Calculated properties

PBEsol predicts that LaSc2RuO6 in R3 has a volume of 12.4 Å³/atom.
MACE-MPA-0 (machine-learned potential) gives orthorhombic PbSi₂CGe₂ in Imm2 a formation energy of 0.41 eV/atom.
PBEsol gives monoclinic sodium ferrite in C2/m (-1% uniaxial strain parallel to [001]) a longest distance from Na to its first shell of neighbours of 2.350 Å and a mean transverse strain of 0.189 %.
PBEsol gives orthorhombic titanium monosilicide in Cmmm (remark: without LO-TO splitting) a highest zone-center phonon frequency of 364 cm-1.
PBE predicts that Hg2SSe in R3m has a volume of 29.1 Å³/atom.
r²SCAN predicts that cubic Co₃Te₄ in Fd3̄m (+2% biaxial strain parallel to (001)) has a density of states within about 0.4 eV of the Fermi level of 0.605 states/eV per atom, a spin polarisation near the Fermi level of -33.21 % and a largest spin moment on one atom of 1.497 μB.
PBE gives c-titanium disulphide (+2.25% biaxial strain parallel to (001), zero out-of-plane strain) (remark: without LO-TO splitting) a highest zone-center phonon frequency of 355 cm-1.
PBE+D4 predicts that a nanosheet of diantimony trisulfide has an electron affinity of 4.46 eV.
PET-OMAD-S+D3(BJ) (machine-learned potential) predicts that tetragonal In₂SbAs in P4̄m2 (ordering with P4̄m2 symmetry, 22% of pairs unlike) has an energy relative to the Pmm2 order of -1.323 meV/atom.
Measurements on K2SiF6 (Fm-3m) find a volume of 14.99 Å³/atom (diffraction). PET-OMat-S (machine-learned potential) predicts that cubic KSF in Fm3̄m has a volume of 15.6 Å³/atom.
LAK gives In4As3N in P-43m (on the lattice of In4P3N) a calculated band gap of 0.00 eV.
PBE0@PBE predicts that trigonal W₂S₃Te in P3m1 (+1% uniaxial strain parallel to [11̄00]) has a calculated smallest direct gap of 2.232 eV.
PBE predicts that orthorhombic Hf₂Mo₂CN in Cmmm (+1% biaxial strain parallel to (010)) has a density of states within about 0.2 eV of the Fermi level of 0.623 states/eV per atom.
Experimentally, BaGa2H2 (P-3m1) has a volume of 17.40 Å³/atom (diffraction). SCAN gives BaGa2H2 in P-3m1 a volume of 17.6 Å³/atom.
RPBE gives rhombohedral CdZnSn₂O₆ in R3 a mean electron effective mass of 0.19 m_e.
r²SCAN predicts that t-hafnium(IV) oxide (+4.5% biaxial strain parallel to (001)) has a mean electron effective mass of 0.72 m_e.
LDA gives monoclinic YScTaNbO₈ in P2 a calculated smallest direct gap of 3.887 eV.
LDA gives V2PAsS6 in Cm a net magnetic moment of 0.40 μB/atom.
When AgPO3 (P21/c) is measured, the volume is 13.11 Å³/atom (diffraction). LDA predicts that rhombohedral silver(I) metaphosphate in R3m has a volume of 12.4 Å³/atom.
MACE-MPA-0 (machine-learned potential) predicts that GeSnC2 in R3m has a formation energy of 0.67 eV/atom.
r²SCAN+rVV10 predicts that Zr3Ti2Si3 in P63/mcm has a calculated band gap of 0.00 eV.
LDA predicts that tetragonal FeCo₂Pd in P4/mmm (constrained to the FeCo₂Ni lattice) has a density of states within about 0.2 eV of the Fermi level of 0.963 states/eV per atom, a mean Fermi velocity of 3.191 10⁵ m/s, a spin polarisation near the Fermi level of -34.43 % and a largest spin moment on one atom of 2.510 μB.
WC gives LaIn6 in P4/nbm a density of states within about 0.4 eV of the Fermi level of 0.268 states/eV per atom.
PBEsol predicts that orthorhombic Sn₄SSeTe₂ in Pmm2 (remark: doubtful: it includes the strain energy of another functional's geometry) has a formation energy of -0.32 eV/atom.
As measured, CoFe (Pm-3m) at ambient pressure has a volume of 11.66 Å³/atom (diffraction). PBEsol gives CoFe in Pm-3m (at 6 GPa) a volume of 10.7 Å³/atom.
PBE gives Hf2NS in P4/mmm a formation energy of -1.06 eV/atom.
MACE-MPA-0 (machine-learned potential) predicts that rhombohedral In₂Ga₂P₃As in R3m (+1.5% uniaxial strain parallel to [0001]) has an energy relative to the unstrained cell of 1.711 meV/atom and a uniaxial stress, positive in tension of 1.512 GPa.
PBEsol gives HfZrGeSiO8 in I-4 (-0.8% uniaxial strain along [001]) a calculated smallest direct gap of 4.467 eV.
In experiments on LiGaO2 (Pna21), a = 5.406, b = 6.38, c = 5.013 Å (beta, orthorhombic, Pna2_1 setting, X-ray powder diffraction, on the paper's own axes) and the density is 4.19 g/cm³ (orthorhombic, class 2mm). PBE gives LiGaO2 in Pna21 a lattice constant a of 5.459 Å, a lattice constant b of 6.433 Å, a lattice constant c of 5.081 Å, a density of 4.045 g/cm³, a mean distance to the nearest neighbour of 1.899 Å and a shortest distance from Ga to another atom of 1.869 Å.
revTPSS predicts that La3Si2N3O4 in Immm (+2.25% biaxial strain in the (001) plane, other dimensions held) has a hole mass (harmonic mean over directions) of 0.927 m_e.
GFN1-xTB (tight binding) gives trigonal W₂SSe₃ in P3m1 a volume of 18.3 Å³/atom.
In the lab, Cu (Fm-3m) shows a shear modulus of 48.3 GPa (293 K, 99.9% purity), a Young's modulus of 117 GPa (hard temper), a C11 of 168 GPa (fcc, single crystal, 298 K), a C12 of 121.4 GPa (single crystal, 300 K) and a C44 of 75.4 GPa (single crystal, 298 K, adiabatic). GFN1-xTB (tight binding) gives Cu in Fm-3m a shear modulus (Hill average) of 19.25 GPa, a Young's modulus (Hill average) of 53.04 GPa, an elastic constant C11 of 87.77 GPa, an elastic constant C12 of 64.19 GPa and an elastic constant C44 of 26.74 GPa.